DFT results

- VWS2Se2 [P-3m1]: HSE06+D3(BJ) formation energy -0.9 eV/atom
- WVB4 [Pmmm], [100] axis strained uniaxially by +2%: DFT (PBEsol) density of states N(E) averaged over approximately E_F ± 0.2 eV 0.441 states/eV per atom, strain energy 5.417 meV/atom, applied uniaxial stress (σ > 0 for tension) 10.59 GPa
- Ag3ReF7 [Cm]: DFT (PBEsol) formation energy -1.4 eV/atom
- AuZnPd2Pt4Mg8 [P2/m]: DFT-LDA (remark: doubtful: it includes the strain energy of another functional's geometry) formation energy -0.7 eV/atom
- In2CuPd3 [P3m1]: HSE06 hybrid DFT calculated band gap E_g 0.0 eV
- YbCs2BrCl3 [Cmmm]: MACE-MPA-0 (machine-learned potential) formation energy -2.3 eV/atom
- ZnPbMg2Te4 [Pm], [100] axis strained uniaxially by +1.5%: DFT (PBEsol) median optical excitation energy 3.727 eV, strain energy 0.698 meV/atom, applied uniaxial stress (σ > 0 for tension) 0.474 GPa
- Zr6Ge2N [P-31m]: r2SCAN meta-GGA cell parameter a 6.255 Å, c-axis length 5.443 Å, density 6.362 g/cm3, ⟨d_NN⟩ 2.414 Å, min. N–1NN distance 2.351 Å, maximum first-shell N–neighbour separation r_max 2.351 Å
- MnIr [P4/mmm]: DFT (PBEsol) (remark: doubtful) MCA energy (positive for easy-axis anisotropy) 0.322 meV/atom, magnetocrystalline anisotropy energy density (positive for an easy axis) 4.073 MJ/m³
- InKCs2F6 [Fm-3m], keeping the Cs2KNiF6 lattice: DFT (PBEsol) bulk modulus B 66 GPa
- Mo13Nb2Ta [P4/mmm]: PET-MAD-S 1.6 (machine-learned potential) formation energy -0.1 eV/atom
- ZrAs2O6F2 [P-3m1], +2.4% uniaxial strain along [0001]: HSE06+D3 cell parameter a 5.673 Å, c-axis length 6.242 Å, density 3.580 g/cm3, ⟨d_NN⟩ 1.700 Å, min. As–1NN distance 1.654 Å, maximum first-shell As–neighbour separation r_max 1.704 Å
- Rb2TeO2F4 [I4/m], [100] axis strained uniaxially by -1.5%: DD-r2SCANH strong-absorption onset (α = 10 μm⁻¹) 9.605 eV, reflectance (589 nm) 2.846 %, index of refraction at 589 nm 1.406, k at 589 nm 0.000, index of refraction at 193 nm 1.462, k at 193 nm 0.000
- NbMoN2 [P-6m2]: PET-OMat-S (machine-learned potential) bulk modulus B 328 GPa
- ZnBa2F6 [I4/mmm]: DD-r2SCANH calculated band gap E_g 9.9 eV
- C36H32O4 [P-1], at 2 GPa: rVV10 V/N 8 Å^3/atom [lab value: C36H32O4 (P-1) at ambient pressure: volume = 9.74 Å³/atom (293 K, diffraction)]
- ordered Mg0.25Cd0.25Zn0.5Se0.5S0.5 [Cm]: DFT (PBEsol) ⟨d⟩ from the Cd site to its 4 NNs 2.556 Å
- Bi2ScO4Cl [P4/mmm]: SevenNet-l3i5 (machine-learned potential) lowest ω_opt(Γ) (< 0 if imaginary) 43.41 cm-1
- Ta3Fe [Pm-3n]: HISS calculated band gap E_g 0.0 eV
- CoAu4Ni2Cu [P4mm]: r2SCAN meta-GGA density of states N(E) averaged over approximately E_F ± 0.2 eV 0.816 states/eV per atom, spin polarisation near the Fermi level -65.22 %, highest spin magnetic moment among all atomic sites 2.122 μ_B
- Ag15P4S16Cl3 [I-43d], -1.5% biaxial strain in the (110) plane: DFT (PBEsol) lowest ω_opt(Γ) (< 0 if imaginary) 10.66 cm-1
- C9H5N [P-1], (001)-plane biaxial strain: +0.75%: r2SCAN+rVV10 (remark: doubtful: the cell isn't fully relaxed) directional harmonic mean hole mass ⟨1/m_h*⟩⁻¹ 2.827 m_0, strain energy 0.068 meV/atom, average in-plane stress (tensile positive) 0.108 GPa
- ordered MoS0.5Se1.5 [Pmn21]: HLE16 calculated band gap E_g 1.0 eV
- W3S2Se2Te2 [P3m1], P3m1 atomic arrangement with 8% mixed pairs: mTASK calculated band gap E_g 1.0 eV